* sodium bismuth titanium oxide NaBiTi<sub>2</sub>O<sub>6</sub> [P4mm]: LDA (remark: doubtful) electron effective mass m* 0.89 mₑ
* MgSnO2 [Pmm2]: rev-vdW-DF2 density 4.252 g/cm³, average nearest-neighbour interatomic distance 2.055 Å, unit cell dimension a 5.518 Å, b-axis length 5.525 Å, length of lattice vector c 8.969 Å, average Mg-site bond length (4 nearest neighbors) 1.998 Å
* tin lead selenide SnPbSe<sub>2</sub> [P4/mmm]: MACE-MPA-0 (machine-learned potential) E<sub>form</sub> -0.50 eV per atom
* Ba2CuO2Cl [R-3m], +2% biaxial strain in the (0001) plane: HSEsol calculated band gap 3.76 eV
* indium gallium telluride In<sub>3</sub>GaTe<sub>4</sub> [I422], under biaxial strain of +2% in the (001) plane: LDA volume 29.4 Å3/atom
* FeCoPtNi [Pmmm], +4.5% shear strain between [010] and [100]: PBEsol magnetic moment 1.39 μ_B/atom; vs measured: unstrained FeCoPtNi (alloy, Fm-3m): saturation moment per atom 1.452 μB (50 K, isothermal magnetization)
* yttrium lead tin oxide Y<sub>2</sub>PbSnO<sub>6</sub> [R-3]: MACE-MPA-0 (machine-learned potential) (remark: without LO-TO splitting) highest-frequency Γ mode without LO–TO splitting 595 1/cm
* HfSnS<sub>2</sub>Se<sub>2</sub> [P3m1], external pressure of 4 GPa: PBE0@PBE calculated band gap 1.79 eV